Calculations on Zr14O3N13 in Pm with PBEsol yield a volume per atom of 12 Å³ per atom.

With r2SCAN+rVV10, we obtain for La(SH)2Cl in P21/m a volume per atom of 19 Å³ per atom.

Calculations on triclinic GeSi₁₆Se₁₅S₁₆ in P1 with vdW-DF3-opt2 yield a volume per atom of 24 Å³ per atom.

With vdW-DF3-opt2, we obtain for Li2(NH3)Te in C2/m a volume per atom of 14 Å³ per atom.

With r²SCAN, we obtain for trigonal ZnH(OH) in P3m1 a volume per atom of 10 Å³ per atom.

With r2SCAN+U, we obtain for triclinic Ba₂Sr₂BiNi₈V₇O₃₂ in P1 a volume per atom of 12 Å³ per atom.

Calculations on rhombohedral Ni₅Pd₃ in R3̄m with r²SCAN yield a volume per atom of 12 Å³ per atom.

Calculations on rhombohedral SmY₃Ti₄O₁₄ in R3̄m with r2SCANh yield a volume per atom of 12 Å³ per atom.

Calculations on tetragonal Ra₂InPaO₆ in P4/mmm with r²SCAN yield a volume per atom of 17 Å³ per atom.

With r²SCAN, we obtain for Fe2TiSi in Cm a volume per atom of 13 Å³ per atom.

Calculations on monoclinic RbTlGaAlS₄ in C2/c with r²SCAN yield a volume per atom of 26 Å³ per atom.

With HSEsol, we obtain for trigonal PbAs₂O₆ in P3̄1m a volume per atom of 12 Å³ per atom.

Calculations on tetragonal Sc₂Zr₂RhIn in P4/mmm with r²SCAN yield a volume per atom of 21 Å³ per atom.

With HSE06+D3, we obtain for monoclinic Cs₄LiAg₃Te₂S₂ in P2 a volume per atom of 29 Å³ per atom.

With r²SCAN, we obtain for orthorhombic MnAu₃Sn₄ in Cmce a volume per atom of 22 Å³ per atom.

Calculations on tetragonal Zn₅Re₂N₈ in P4̄ with r²SCAN yield a volume per atom of 13 Å³ per atom.

With r2SCAN+rVV10, we obtain for rhombohedral sodium metabismuthate in R3̄c (NSP calculation) a volume per atom of 14 Å³ per atom. In experiments on NaBiO3 (R-3), the volume is 14.31 Å³/atom (diffraction).

With r²SCAN, we obtain for monoclinic NaZn₂Ta₂F₁₅ in P2/c a volume per atom of 15 Å³ per atom.

Calculations on triclinic Bi₃SbO₈ in P1̄ with r²SCAN yield a volume per atom of 14 Å³ per atom.

With r²SCAN, we obtain for monoclinic Pd₆InBi₁₁ in C2 a volume per atom of 26 Å³ per atom.

With r2SCAN+rVV10, we obtain for orthorhombic Cs₂K₂PdTe₂Cl₂ in Cmmm a volume per atom of 33 Å³ per atom.

With r²SCAN, we obtain for orthorhombic HfTaGaB₃ in Cmcm a volume per atom of 11 Å³ per atom.

Calculations on HfV2O7 in Pa-3 with r²SCAN yield a volume per atom of 17 Å³ per atom. Experimentally, it has a volume of 16.77 Å³/atom (diffraction).

With r²SCAN, we obtain for orthorhombic Ho₃Pd₂Ge₃ in Cmcm a volume per atom of 20 Å³ per atom.